Compound	Symmetry	System	experimental value	Method	Remark	Result
Ag2LaSi2	I4/mmm, #139	(001) surface	-	PBE	-	surface energy γ 1.2 J m-2
Se dopant in Al32Ga16N48 under an applied strain of +1.3%	-	-	-	HSE (32% exact exchange) with Kumagai-Oba charge correction	-	(+/−) transition level depth -0.0470 eV; effective Hubbard U of the defect 0.189 eV; E_opt 0.870 eV
RhNiGe	P-62m, #189	(11-21) surface	-	RPBE	-	RPBE-calculated carbon adsorption energy ΔE_C* 2.03 eV
Al5CuLa3	P-62m, #189	-	-	r2SCAN	-	volume per atom 24 A^3/atom
CsPt5GaPb2	P4/mmm	-	-	r2SCAN+rVV10	-	D_calc 13.00 g cm⁻³; energy of cohesion 4.87 eV/atom; density of states at the Fermi level 0.45 per eV per atom
three-coordinated fluorine in 3-nm-thick HfO2 on top of 1.6-nm-thick SiO2 with a dipole potential step of +0.2 V	-	-	-	HSE06 trap levels in multiphonon rate equations with Poisson's equation	-	log₁₀(ΔV_th/mV) -0.448
Ce4Li2N4S3	I4/mmm, #139	(107) surface	-	r2SCAN+rVV10	-	surface energy γ 0.9 J m-2
Li2Ba3HfSi3	Pmmn	-	-	r2SCAN+rVV10	-	volume per atom 28 A^3/atom
PrRhGe	P4/nmm	-	-	r2SCAN	-	volume per atom 21 A^3/atom
Al2CdPoTe3	P1, #1	-	-	HSE06+D3	-	volume per atom 31 A^3/atom
RhTbP	P-6m2, #187	-	-	r2SCAN	4f moments left out	total magnetic moment per atom 0.0 Bohr magnetons per atom
AlHF2	P-1, #2	-	-	r2SCAN+rVV10	-	D_calc 2.78 g cm⁻³; energy relative to competing phases 31 meV atom⁻¹; energy of cohesion 4.56 eV/atom
(001) surface of C-containing Si at −1.5% strain and a relative Br chemical potential of −0.48 eV	-	-	-	r2SCAN	-	surface free energy 0.840 J m-2; chemical potential for surface clearing -1.05 eV; mean value of the surface stress 0.00138 N/m; absolute chemical potential offset from the nearest phase boundary 0.55 eV; seg. energy -0.260 eV
beta-Sn5Ti6	-	-	volume = 19.16 Å³/atom (diffraction)	LDA	-	volume per atom 18 A^3/atom
CuZrSi2	P4/nmm, #129	-	-	PBE	-	formation energy -0.5 eV/atom
BeGa2I4	P21	-	-	r2SCAN+rVV10	-	average electron effective mass 0.53 m_e